Simulation summary

Within DFT-PBEsol, monoclinic MgZn4CdS6 (magnesium zinc cadmium sulfide) (space group C2, No. 5) is found to have a volume of 20.6 Å³/atom.
orthorhombic Ti2MoVSi4 (titanium molybdenum vanadium silicide) (space group Pmm2, No. 25) (+3% biaxial strain in the (010) plane, other dimensions held) was studied in DFT-PBE, where its mean distance to the nearest neighbour equals 2.607 Å, its shortest distance from Ti to its first shell of neighbours equals 2.691 Å and its longest distance from Ti to its first shell of neighbours equals 3.026 Å.
Within MACE-MPA-0 (machine-learned potential), orthorhombic Sr2LaNbO6 (strontium lanthanum niobium oxide) (space group Amm2, No. 38) is found to have a lowest optical phonon at the zone centre (negative if imaginary) of -86.37 cm⁻¹.
Within DFT-PBEsol, rock-salt TlBr (space group Fm-3m) is found to have a Poisson's ratio (Hill average) of 0.344, a longitudinal speed of sound in a polycrystal of 2.149 km/s, a transverse speed of sound in a polycrystal of 1.048 km/s and an elastic Debye temperature of 107.0 K. Experiment gives TlBr (CsCl type, Pm-3m) a Poisson's ratio of 0.324 (single crystal, 293 K, Hill average of single-crystal constants, ultrasonic pulse), a longitudinal speed of sound of 2.133 km/s (single crystal, 293 K, Hill average of single-crystal constants, ultrasonic pulse) and a transverse speed of sound of 1.096 km/s (single crystal, 298 K, Hill average of single-crystal constants, ultrasonic pulse). Experiment gives TlBr (Pm-3m) a Debye temperature of 114 K (from elastic constants).
tetragonal YH2F (space group P4/mmm, No. 123) was studied in DFT-PBEsol, where its formation energy equals -1.50 eV/atom.
hexagonal K5NaSe3 (potassium sodium selenide) (space group P-62m, No. 189) was studied in DFT-PBEsol, where its calculated band gap equals 1.14 eV.
Within DFT-PBE, In6As2PSb3 (space group P31m) (remark: without LO-TO splitting) is found to have a highest zone-center phonon frequency of 282 cm-1.
TiMo6Al (space group Pm-3) (-1.5% uniaxial strain along [111]) was studied in EAM (force field), where its volume equals 16.3 Å³/atom.
Within DFT-PBEsol, tetragonal TiHf2C2N (space group I4mm, No. 107) (-1.5% uniaxial strain along [110]) is found to have a lattice constant a of 3.145 Å, a lattice constant c of 13.52 Å, a density of 11.00 g/cm³, a mean distance to the nearest neighbour of 2.205 Å, a shortest distance from N to its first shell of neighbours of 2.204 Å and a longest distance from N to its first shell of neighbours of 2.336 Å.
orthorhombic Sn2GeC5 (space group Pmm2, No. 25) was studied in DFT-PBE, where its volume equals 15.6 Å³/atom.
Within DFT-HSE06, a sheet of SnGeSe2 (+1.6% uniaxial strain in its plane, at right angles to a shortest lattice vector) (remark: doubtful: the k-points may have missed a band edge, or a crossing of bands) is found to have a calculated smallest direct gap of 1.537 eV.
Within r2SCAN+rVV10, monoclinic CaIn2C2 (calcium indium carbide) (space group P2/m, No. 10) is found to have a volume of 18.0 Å³/atom.
Within Stillinger-Weber (force field), monoclinic Cd2ZnTe3 (cadmium zinc telluride) (space group Cm, No. 8) (-1% uniaxial strain along [001]) is found to have a volume of 31.9 Å³/atom.
LaRu3Si2 (space group P6/mmm) was studied in r2SCAN+SOC (remark: doubtful: it relaxed to a cell whose proportions differ from the given one's by over 8%), where its density of states within about 0.2 eV of the Fermi level equals 0.299 states/eV per atom.
cubic GaAl3N4 (gallium aluminum nitride) (space group P-43m, No. 215) (+5.4% shear strain between [001] and [110]) was studied in DFT-r2SCAN (remark: doubtful: the result may have an error that comes from the set-up or the analysis), where its mean electron effective mass equals 0.41 m_e.
orthorhombic BaPbNiO3 (barium lead nickel oxide) (space group Imm2, No. 44) (at 2.5 GPa) was studied in DFT-PBEsol (remark: doubtful), where its density of states within about 0.2 eV of the Fermi level equals 0.422 states/eV per atom.
Sn5Pb7Si4 (space group P3m1) was studied in DFT (LDA), where its formation energy equals 0.28 eV/atom.
Within DFT-PBE, orthorhombic CoPd3Ge2 (cobalt palladium germanide) (space group Amm2, No. 38) is found to have a volume of 15.2 Å³/atom.
monoclinic GeCO4 (space group C2, No. 5) (at 7.5 GPa) was studied in DFT-PBEsol, where its lattice constant a equals 8.517 Å, its lattice constant b equals 5.344 Å, its lattice constant c equals 6.050 Å, its density equals 3.585 g/cm³, its mean distance to the nearest neighbour equals 1.469 Å and its mean distance from the Ge site to its 4 nearest neighbours equals 1.809 Å.
Within PET-OMAD-S (machine-learned potential), monoclinic HfTi3O8 (hafnium titanium oxide) (space group C2/m, No. 12) (+2% biaxial strain in the (100) plane) is found to have a volume of 11.0 Å³/atom.
trigonal NbMoCN (space group P3m1, No. 156) was studied in DFT-PBE (remark: without LO-TO splitting), where its highest zone-center phonon frequency equals 638 cm-1.
Within MACE-MPA-0 (machine-learned potential), rhombohedral Mg2NbGeO6 (space group R3, No. 146) is found to have a lowest optical phonon at the zone centre (negative if imaginary) of 140.2 cm⁻¹.
cubic perovskite BaSnO3 (-0.5% uniaxial strain along [001]) was studied in HSE06@PBE, where its calculated smallest direct gap equals 2.972 eV. As measured, unstrained BaSnO3 (cubic perovskite, Pm-3m) has a smallest direct gap of 3.57 eV (single crystal, 300 K, STEM-EELS).
Ni6BGa2 (space group P-62m) was studied in MACE-MPA-0 (machine-learned potential) (remark: without LO-TO splitting), where its highest zone-center phonon frequency equals 539 cm-1.